pyrochlore Er<sub>2</sub>Ti<sub>2</sub>O<sub>7</sub>
functional: G0W0@r²SCAN
remark: 4f levels left out
one-shot GW band gap: 4.78 eV

MgSbO2Cl (P21/m)
functional: G0W0@r²SCAN
one-shot GW band gap: 5.17 eV

orthorhombic Ga<sub>2</sub>GeO<sub>5</sub> (Pnnm)
functional: G0W0@r²SCAN
one-shot GW band gap: 5.40 eV

scheelite-type BaMoO<sub>4</sub> (I4<sub>1</sub>/a)
functional: G0W0@r²SCAN
one-shot GW band gap: 6.58 eV
measured: optical gap = 4.43 eV (at an unstated temperature, by optical absorption, on a single crystal)

rhombohedral Sc<sub>2</sub>GeTe<sub>4</sub> (R-3m)
functional: G0W0@r²SCAN
one-shot GW band gap: 1.23 eV

calcite-type ZnCO<sub>3</sub>
functional: G0W0@r²SCAN
one-shot GW band gap: 6.98 eV

trigonal BiScTeO<sub>6</sub> (P-31c), against: Si
functional: G0W0@r²SCAN
one-shot GW band gap: 4.09 eV

orthorhombic Cd<sub>2</sub>GeO<sub>4</sub> (Pnma)
functional: G0W0@r²SCAN
one-shot GW band gap: 3.62 eV
measured: band gap = 3.15 eV (indirect)

tetragonal K<sub>4</sub>ZrSe<sub>4</sub> (P4<sub>2</sub>/nmc)
functional: G0W0@r²SCAN
one-shot GW band gap: 4.62 eV

rhombohedral CdGa<sub>4</sub>As<sub>4</sub>Se (R3m)
functional: G0W0@r²SCAN
one-shot GW band gap: 1.17 eV

trigonal SrSiTeO<sub>6</sub> (P312)
functional: G0W0@r²SCAN
one-shot GW band gap: 6.72 eV

monoclinic Al<sub>3</sub>AsTe<sub>3</sub> (Cm)
functional: G0W0@r²SCAN
one-shot GW band gap: 1.67 eV

rhombohedral CdAlSbTe (R3m)
functional: G0W0@r²SCAN
one-shot GW band gap: 1.87 eV

orthorhombic TlF (Pbcm)
functional: G0W0@r²SCAN
one-shot GW band gap: 4.62 eV

tetragonal MgIn<sub>2</sub>Te<sub>4</sub> (I-4)
functional: G0W0@r²SCAN
one-shot GW band gap: 2.36 eV

rhombohedral HgGa<sub>2</sub>S<sub>2</sub> (R-3m)
functional: G0W0@r²SCAN
one-shot GW band gap: 2.39 eV

rhombohedral CaHgO<sub>2</sub> (R-3m)
functional: G0W0@r²SCAN
one-shot GW band gap: 4.44 eV

trigonal Bi<sub>4</sub>SiTe<sub>7</sub> (P-3m1)
functional: G0W0@r²SCAN
one-shot GW band gap: 0.98 eV

orthorhombic SrCaPb (Pnma), atoms: as cut, against: Si
functional: G0W0@r²SCAN
one-shot GW band gap: 0.72 eV

rhombohedral CsSbF<sub>6</sub> (R-3)
functional: G0W0@r²SCAN
one-shot GW band gap: 10.50 eV

monoclinic K<sub>2</sub>CdSnO<sub>4</sub> (P2/c)
functional: G0W0@r²SCAN
one-shot GW band gap: 3.86 eV

rhombohedral ZnSiF<sub>6</sub> (R-3)
functional: G0W0@r²SCAN
one-shot GW band gap: 11.36 eV

triclinic W<sub>3</sub>TeO<sub>12</sub> (P1)
functional: G0W0@r²SCAN
one-shot GW band gap: 3.58 eV

calcium-ferrite-type CaGa2O4 (Pnma), atoms: as cut
functional: G0W0@r²SCAN
one-shot GW band gap: 5.79 eV

orthorhombic Ca<sub>2</sub>ZrO<sub>4</sub> (Pbam)
functional: G0W0@r²SCAN
one-shot GW band gap: 6.24 eV

orthorhombic BeSiN<sub>2</sub> (Pna2<sub>1</sub>)
functional: G0W0@r²SCAN
one-shot GW band gap: 7.40 eV

monoclinic NaBiO<sub>2</sub> (C2/c)
functional: G0W0@r²SCAN
one-shot GW band gap: 2.40 eV

orthorhombic K<sub>2</sub>NdBr<sub>5</sub> (Pnma)
functional: G0W0@r²SCAN
remark: 4f levels left out
one-shot GW band gap: 6.74 eV

tetragonal Cd<sub>5</sub>OS<sub>4</sub> (I-4m2)
functional: G0W0@r²SCAN
one-shot GW band gap: 1.94 eV

tetragonal MgGa<sub>2</sub>SnN<sub>4</sub> (I-42m)
functional: G0W0@r²SCAN
one-shot GW band gap: 2.66 eV

tetragonal MgAl<sub>2</sub>Po<sub>4</sub> (I-4)
functional: G0W0@r²SCAN
one-shot GW band gap: 2.16 eV

beta-NaFeO2-type LiGaSe<sub>2</sub>
functional: G0W0@r²SCAN
one-shot GW band gap: 3.83 eV
measured: band gap = 3.3 eV (powder, diffuse reflectance)